{"formula": "VCoO4", "sg": "C2/m, No. 12", "xc": "HSE06", "calculated maximum gap around the Fermi energy [eV]": 3.444, "calculated electronic gap between occupied and empty levels [eV]": 3.444}
{"formula": "wolframite-type magnesium tungstate", "case": "cadmium substitutional on tungsten, 1 out of 4", "xc": "DD-r²SCANH", "remark": "doubtful", "calculated maximum gap around the Fermi energy [eV]": 1.786, "experimental value": "undoped MgWO4 (wolframite, monoclinic, P2/c): band gap = 4.06 eV"}
{"formula": "VTiO4", "sg": "I41md, No. 109", "case": "(100) slab, film 9.7 angstroms in thickness", "xc": "LDA+U", "DOS within ~0.2 eV of E_F [states/eV per atom]": 0.133, "spin polarization ratio near the Fermi energy [%]": 99.43, "maximum site-projected spin moment [μ_B]": 1.738}
{"formula": "RuMnBaP2", "sg": "I-4m2, No. 119", "case": "(100) slab, film 5.8 angstroms in thickness", "xc": "PBEsol", "γ_surf [J/m2]": 1.53}
{"formula": "ordered Ga0.6Al0.4P0.8Sb0.2", "sg": "Imm2, No. 44", "xc": "HSE06", "calculated smallest valence-to-conduction band gap at the same k-point [eV]": 1.511}
{"formula": "VMoW2Te8", "sg": "Pmm2, No. 25", "xc": "r²SCAN", "DOS within ~0.4 eV of E_F [states/eV per atom]": 0.324, "spin polarization ratio near the Fermi energy [%]": -16.48, "maximum site-projected spin moment [μ_B]": 1.247}
{"formula": "half-Heusler IrTiAs", "case": "(110) slab, film 10.4 angstroms in thickness", "xc": "HISS+SOC", "calculated energy band gap [eV]": 0.58}
{"formula": "AlRh4Ca2Si3", "sg": "C222, No. 21", "case": "antimony substitutional on silicon (4-fold site), 1 out of 9", "xc": "HSE06", "DOS within ~0.4 eV of E_F [states/eV per atom]": 0.321}
{"formula": "NiFe2As", "sg": "I4/mmm, No. 139", "xc": "TM", "net magnetization [Bohr magnetons per atom]": 1.39}
{"formula": "SnAu2Mg", "sg": "P4/mmm, No. 123", "case": "neutral magnesium-on-tin antisite, 32-atom supercell", "xc": "LDA", "DOS within ~0.4 eV of E_F [states/eV per atom]": 0.317}
{"formula": "AuTeSe", "sg": "P2/c", "case": "neutral Au vacancy (4-fold site), 24-atom cell", "xc": "mBEEF", "DOS within ~0.4 eV of E_F [states/eV per atom]": 0.420}
{"formula": "NiAl2O4", "sg": "I41/amd", "case": "Ta substituting for Al, 1 in 8", "xc": "TM", "remark": "doubtful: it includes the strain energy of another functional's geometry", "substitution energy [eV]": 1.27}
{"formula": "AgSr5O6", "sg": "C2/m, No. 12", "xc": "r²SCAN", "shortest interatomic distance d_min [Å]": 2.428}
{"formula": "SnIn6Ag2", "sg": "Cm, No. 8", "case": "neutral tin-on-indium antisite (site 6 of 6), 27-atom cell, chemical potentials of the pure elements", "xc": "r²SCAN", "formation energy [eV]": 0.25}
{"formula": "LuSi2NbO8", "sg": "I-4", "case": "Al substituting for Si (site 2 of 2), 1 in 8", "xc": "SevenNet-0 (machine-learned potential)", "substitution energy [eV]": 0.95}
{"formula": "CoIrMn2Ti2Ge2", "sg": "P-4m2, No. 115", "case": "iron substitutional on cobalt, 1 out of 4", "xc": "PET-OMat-S (machine-learned potential)", "substitution energy [eV]": 0.05}